{"formula": "AlB3PSb3", "sg": "Pm", "xc": "r²SCAN", "computed bandgap [eV]": 0.0}
{"formula": "Sr₂Ag₂NiO₂Se₂", "sg": "I4/mmm, tetragonal", "xc": "GGA-PBEsol", "compression modulus [GPa]": 75}
{"formula": "(001)-oriented BaAuGa₂ surface", "sg": "Cmcm, orthorhombic", "case": "t_film = 10.8 Å", "xc": "HSE", "density of states within about 0.2 eV of the Fermi energy [states/eV per atom]": 0.421}
{"formula": "Li₃As", "sg": "Immm, orthorhombic", "xc": "MACE-MPA-0 (machine-learned potential)", "mean atomic volume [Å³/atom]": 15, "experiment": "Li3As (P63/mmc): volume = 16.27 Å³/atom (diffraction)"}
{"formula": "Zr₃TaSe₈", "sg": "R3̄m, rhombohedral", "case": "two-dimensional crystal, 1 ML", "xc": "r²SCAN+rVV10", "density of states within about 0.2 eV of the Fermi energy [states/eV per atom]": 0.371}
{"formula": "Hf4TiC5", "sg": "I4/m", "case": "(100) surface, 7.2 Å film", "xc": "r²SCAN", "work function φ [eV]": 3.6}
{"formula": "KErTe₂", "sg": "R3̄m, rhombohedral", "xc": "GGA-PBEsol", "mean atomic volume [Å³/atom]": 34, "experiment": "volume = 34.06 Å³/atom (diffraction)"}
{"formula": "LaN2", "sg": "C2/c", "xc": "MACE-MPA-0 (machine-learned potential)", "compression modulus [GPa]": 63}
{"formula": "InSeF", "sg": "C2/m", "case": "sheet, 1 layer", "xc": "r²SCAN+D3(BJ)", "CBM depth below vacuum [eV]": 4.1}
{"formula": "In₅Al₂As₇", "sg": "I4̄m2, tetragonal", "case": "substitutional Hg impurity at the In site (Hg_In) (site 1 of 3), 1 out of 10", "xc": "r²SCAN", "a [angstrom]": 4.200, "c-axis length [angstrom]": 42.40, "average distance from the impurity site to the 4 nearest atoms [angstrom]": 2.636, "relative change in mean atomic volume [%]": -0.112}
{"formula": "(111)-oriented Li₂PtH₆ surface", "sg": "Fm3̄m, cubic", "case": "t_film = 15.3 Å", "xc": "WC", "ionisation energy [eV]": 6.3}
{"formula": "(112̄0)-oriented BaGaGeH surface", "sg": "P3m1, trigonal", "case": "t_film = 10.8 Å", "xc": "r²SCAN", "ionisation energy [eV]": 3.6}
{"formula": "Cs2MgCl4", "sg": "I4/mmm", "xc": "TPSS", "computed bandgap [eV]": 5.2}
{"formula": "(112̄0)-oriented SrCrF₆ surface", "sg": "R3̄m, rhombohedral", "case": "t_film = 10.7 Å", "xc": "HSE", "remark": "doubtful", "net magnetic moment μ [μ_B/atom]": 0.1}
{"formula": "NaLiZnTe2", "sg": "P3m1", "case": "(11-20) surface, 13.3 Å film", "xc": "r²SCAN+SOC", "CBM depth below vacuum [eV]": 3.0}
{"formula": "SnPb₅S₃TeSe₂", "sg": "Cm, monoclinic", "xc": "PET-OMat-S (machine-learned potential)", "highest Γ-point phonon frequency of the simulation cell [cm-1]": 198.6, "mixing enthalpy with respect to Cm SnPb₅S₃Te₃ and Cm SnPb₅S₃Se₃ [meV/atom]": 1.450}